Simulation summary

r²SCAN+rVV10 gives TaSeS (P-3m1) a volume of 20.8 Å³/atom.

Experimentally, PbS (cubic, Fm-3m) has an electronic permittivity of 17. r2SCAN meta-GGA predicts that PbS (Pnma) has an electronic permittivity of 11.56.

Experimentally, NaAsS2 (P21/c) has a band gap of 2.23 eV. HSE06 hybrid DFT predicts that NaAsS2 (Pm) has a calculated least direct gap of 0.82 eV.

Measurements on ISbTe (phase not stated) find an optical gap of 1.25 eV (along c, E parallel to c). GW (G₀W₀@r²SCAN) predicts that ISbTe (C2/m, monoclinic) has a calculated band gap of 1.39 eV.

r²SCAN, with a core hole predicts that LaNiP (P6_3/mmc, hexagonal) (element: Ni) has a mean Ni 2p3/2 binding energy with a core hole of 852.46 eV and a range of the Ni 2p3/2 binding energies over the sites of 0.00 eV.

r2SCAN meta-GGA gives LuNi2Pb (Fm-3m) a density of 12.45 g/cm³, an energy above competing phases of 109 meV/atom, a cohesive energy of 4.37 eV/atom and a states at Fermi level of 0.56 per eV per atom.

r2SCAN meta-GGA predicts that Li6PTl2 (Cmmm, orthorhombic) has a magnetic moment of 0.00 μB/atom.

r2SCAN meta-GGA gives Ba3Hf2O9Sb (P3m1, trigonal) a volume of 14.8 Å³/atom.

r²SCAN+rVV10 gives CaIn2Te (I4/mmm) a magnetic moment of 0.00 μB/atom.

r²SCAN+rVV10 with independent particles and HSE06's gap, at long wavelengths gives Rb2PdBr4 (P4/mmm) a long-wave birefringence by independent particles of 0.240 and a long-wave refractive index by independent particles of 1.79.

Experimentally, CuKTe2Zn (tetragonal, I4/mmm) has a density of 5.172 g/cm³ (calculated from X-ray cell). r²SCAN+rVV10 predicts that CuKTe2Zn (I-4m2, tetragonal) has a density of 5.30 g/cm³, an energy above competing phases of 32 meV/atom and a cohesive energy of 2.97 eV/atom.

DFT (PBE) predicts that Al2LiRu (Fm-3m, cubic) has a formation energy of -0.48 eV/atom.

r2SCAN meta-GGA gives Sr2Hg2U3O12 (C2/m) a density of 9.00 g/cm³ and a cohesive energy of 5.80 eV/atom.

r2SCAN meta-GGA predicts that PtRa2 (P6_3mc, hexagonal) has a magnetic moment of 0.00 μB/atom.

vdW-DF-cx predicts that rock-salt SnSb (Fm-3m) has a magnetic moment of 0.00 μB/atom.

r²SCAN+rVV10 gives Cu4KS3 (P4/mmm, tetragonal) a volume of 16.9 Å³/atom.

G0W0 with spin-orbit coupling predicts that brannerite-type MgO6V2 has a calculated band gap of 4.34 eV.

r2SCAN meta-GGA gives K5Mo4O14F (C2/c) a magnetic moment of 0.00 μB/atom.

r2SCAN meta-GGA predicts that half-Heusler LiCdAs (F-43m) has a cooling rate of a hot electron by polar phonons of 0.308 eV/ps, a time between a hot electron's emissions of polar phonons of 68.0 fs, a mass of a hot electron of 0.064 mₑ, a cooling rate of a hot hole by polar phonons of 0.783 eV/ps, a time between a hot hole's emissions of polar phonons of 26.8 fs and a mass of a hot hole of 0.453 mₑ.

r2SCAN meta-GGA predicts that CuLiS4 (P2_1/c, monoclinic) has a width of the clear window above the lowest plasmon of 0.00 eV, a width of the hyperbolic range of photon energy of 0.00 eV, a chroma C* of 26, a lightness L* of 39, a redness a* of 24 and a yellowness b* of -11.

r2SCAN meta-GGA gives InRe2Zr3 (P4/mmm, tetragonal) a density of 10.90 g/cm³, an energy above competing phases of 28 meV/atom and a states at Fermi level of 0.55 per eV per atom.

r²SCAN+rVV10 predicts that Ge2Se3Sr (Cm, monoclinic) has a density of 5.05 g/cm³ and a cohesive energy of 3.86 eV/atom.

r²SCAN+D4 gives Al3AsO6 (P-3, trigonal) (remark: without LO-TO splitting) a highest zone-center phonon of 864 cm-1.

DFT (PBEsol) gives B2 CoAl (Pm-3m) a resistivity at 300 K of a square wire 8 nm wide of 32.8 μΩ cm.